At the PBEsol level, ScPb2BiO6 (Fm-3m) (remark: doubtful: it includes the strain energy of another functional's geometry) shows a formation energy of -1.62 eV/atom.
At the r2SCAN+D3(BJ) level, HfZrTi2Se8 (P2/m) shows a formation energy of -1.42 eV/atom.
At the PET-OMat-S (machine-learned potential) level, Co2GeSi (P4/mmm) shows a formation energy of -0.23 eV/atom.
Experimentally, Si3N4 (Fd-3m) has a formation enthalpy of -776 kJ/mol (powder, oxide melt drop solution calorimetry). At the MACE-MPA-0+D3(BJ) (machine-learned potential) level, cubic trisilicon tetranitride shows a formation energy of -1.20 eV/atom.
According to MACE-MPA-0 (machine-learned potential), Y2Sc2InN5 (P1) (P1 order with 53% unlike pairs) has a formation energy of -1.39 eV/atom.
According to PBE, Fe2HgZn4 (P2/m) has a formation energy of 0.14 eV/atom.
At the MACE-MPA-0 (machine-learned potential) level, CaPdCoAs2 (I-4m2) shows a formation energy of -0.60 eV/atom.
According to PBEsol, NbAl3 (I4/mmm) (remark: doubtful: it includes the strain energy of another functional's geometry) has a formation energy of -0.35 eV/atom.
In the lab, NbGe2 (P6222) shows a formation enthalpy of -20.8 kcal/mol (298 K). At the MS2 level, niobium digermanide (I4/mmm) shows a formation energy of -0.38 eV/atom.
According to LDA, MgZnO2 (P3m1) has a formation energy of -2.46 eV/atom.
According to LDA, Ga2SeS (P-6m2) has a formation energy of -0.63 eV/atom.
According to LDA, Cs2Zn3N2Se (P6/mmm) (remark: doubtful: it includes the strain energy of another functional's geometry) has a formation energy of -0.23 eV/atom.
According to PET-OMat-S (machine-learned potential), In2Ag3Sn2 (C2/m) (remark: doubtful) has a formation energy of 0.02 eV/atom.
According to PBE+D2, Nb3AsP2 (Cm) (Cm order with 42% unlike pairs) (remark: doubtful: it includes the strain energy of another functional's geometry) has a formation energy of -0.95 eV/atom.
At the LDA level, LiCdAuSn (F-43m) shows a formation energy of -0.32 eV/atom.
At the PBEsol level, Ge2SeTe (Cm) (Cm order with 56% unlike pairs) shows a formation energy of -0.17 eV/atom.
According to PBEsol, Ba2Mn2As2O (P6_3/mmc) (remark: not the ground state) has a formation energy of -1.01 eV/atom.
According to PBE+SOC, CuPt-ordered InAlP2 (remark: doubtful: it includes the strain energy of another functional's geometry) has a formation energy of -0.41 eV/atom.
At the revPBE level, K2AuBiI6 (Fm-3m) (remark: doubtful: it includes the strain energy of another functional's geometry) shows a formation energy of -0.83 eV/atom.
At the r2SCAN level, La2TaNbO8 (C2) shows a formation energy of -3.53 eV/atom.
At the PW91 level, tetrataenite (FeNi) shows a formation energy of -0.09 eV/atom.
At the LDA level, HgZn5Te6 (Cm) shows a formation energy of -0.37 eV/atom.
At the LDA level, La2RuAlO6 (Fm-3m) shows a formation energy of -3.02 eV/atom.
At the PET-OMat-S (machine-learned potential) level, AuTl3 (Pm-3n) shows a formation energy of 0.05 eV/atom.
According to PET-OMAD-S (machine-learned potential), TaNbAsP (Cm) has a formation energy of -0.87 eV/atom.
At the PBE level, CdHgCa2S4 (P3m1) shows a formation energy of -1.14 eV/atom.
According to PBE, SiGe (I-4m2) has a formation energy of 0.02 eV/atom.
According to PBEsol, AlGe2TaO6 (Fm-3m) has a formation energy of -2.03 eV/atom.
At the PBEsol level, InAlO3 (Imma) shows a formation energy of -2.31 eV/atom.
At the r2SCAN level, HfTi2VO8 (Pmmm) (remark: doubtful: it includes the strain energy of another functional's geometry) shows a formation energy of -3.19 eV/atom.
At the revPBE level, Ge5SSe2Te2 (Imm2) shows a formation energy of -0.19 eV/atom.
According to MACE-MPA-0 (machine-learned potential), Cd2SnSe2Te (I4/mmm) has a formation energy of -0.38 eV/atom.